Computed values

## cubic Al in Ia-3d
LDA results
crystal density: 1.984 g/cm³
mean nearest-neighbour (NN) spacing: 2.518 Å
lattice parameter a: 7.122 Å
Al-site bond length averaged over the 4 nearest neighbours: 2.660 Å
observed: Al (Fm-3m): density 2707 kg/m³ (293 K, 99.5% pure)

## Ta2WCN2 in P-6m2
PET-OMat-S (machine-learned potential) results
C44: 167.5 GPa
Poisson's ratio from the Hill-averaged bulk and shear moduli: 0.258
polycrystalline longitudinal elastic wave velocity vl: 6.305 km/s
polycrystalline transverse sound velocity: 3.602 km/s
elastic Debye temperature θD: 537.0 K

## trigonal MgGe2SnSe5 in P3m1
LDA results
remark: doubtful
mean density of states in a window of roughly ±0.2 eV centred on EF: 0.237 states/eV per atom

## sinoite (Si2N2O)
SevenNet-l3i5+D3(BJ) (machine-learned potential) results
volume per atom: 12 Å³/atom
observed: volume 11.82 Å³/atom (diffraction)

## Lu2YN3 in Immm
r2SCAN results
volume per atom: 14 Å³/atom

## fluorite CdF2 in Fm-3m, (111) biaxial strain, ε = -1%
PBE results
remark: without LO-TO splitting
top zone-centre optical mode: 289 1/cm
observed: unstrained CdF2 (Fm-3m): highest zone-centre phonon 315 cm⁻¹ (300 K, Raman scattering)

## KHgCl3 in Pm-3m, at 1 GPa
LDA results
computed Eg: 0.0 eV

## monoclinic Hg2ZnTe3 in C2, (001) biaxial strain, ε = -1%
PBE results
remark: doubtful
b: 4.867 Å